First-principles data

According to r2SCAN+rVV10, BaTiSi3O9 (space group P-6c2) has an incompressibility of 124 GPa. When BaTiSi3O9 (P-6c2) is measured, the bulk modulus is 117.9 GPa (benitoite, low-pressure hexagonal, single crystal, single-crystal X-ray diffraction compression).

At the r2SCAN level, the NbRbTeO6(011) surface (space group Imma, No. 74) (remark: may be polar) shows a surface energy per unit area of 1.09 J m-2.

According to r2SCAN+U, VY2O5 (space group C2/c, No. 15) (remark: without LO-TO splitting) has an ω_max(Γ) of 813 cm^-1.

According to r2SCAN+rVV10 with the gap of HSE06, with independent particles, Pb3GeO5 (space group P21, No. 4) has a 193 nm k value of the film of 1.37 and a n_film(193 nm) of 2.19.

According to AMSET without the carriers' screening of phonons (r2SCAN's bands fitted to HSE06's, with spin-orbit coupling), lead hexaselenohypodiphosphate (space group P21/c, No. 14) (temperature: 900, bands: hse06, carriers: electrons, doping: 19) has a Seebeck coefficient calculated with AMSET at 900 K and an electron concentration of 10¹⁹ cm⁻³ of -485 μV/K, a (S²σ)_max (n-type, T = 900 K, AMSET) of 5.0 μW/(cm K²), an n-type PF_max at 900 K (AMSET, best axis) of 9.3 μW/(cm K²), an AMSET peak σS² along the most favourable axis divided by σS² along the least favourable axis at equal n-type doping and 900 K of 4.7 and a peak n-type ZT at 900 K with an assumed lattice thermal conductivity of 0.38.

At the r2SCAN+rVV10 level, SnIn2Te (space group I-42d, No. 122) shows a lattice thermal conductivity along the most conductive direction at room temperature (BTE, r2SCAN) of 4.12 W m⁻¹ K⁻¹.

At the HSE06 level, rhodium sulfate (space group R-3, No. 148) shows a cell volume per atom of 12.5 A^3/atom.

At the r2SCAN+rVV10 level, PdZnF6 (space group R-3, No. 148) shows a κ_ph,a (300 K, r2SCAN BTE) of 6.73 W m⁻¹ K⁻¹, a κ_L along b at room temperature (r2SCAN, phonon BTE) of 6.73 W m⁻¹ K⁻¹, a κ_ph ∥ c (300 K, BTE, r2SCAN) of 9.37 W m⁻¹ K⁻¹, a phonon MFP at 50% of cumulative κ_L at room temperature from the Boltzmann transport equation with r2SCAN of 23.4 nm, an average lattice thermal conductivity κ_L at room temperature without isotope scattering (Boltzmann transport equation, r2SCAN) of 7.66 W m⁻¹ K⁻¹ and a Γ_4ph/Γ_total of heat-carrying phonons at room temperature (r2SCAN, BTE) of 9.0 %.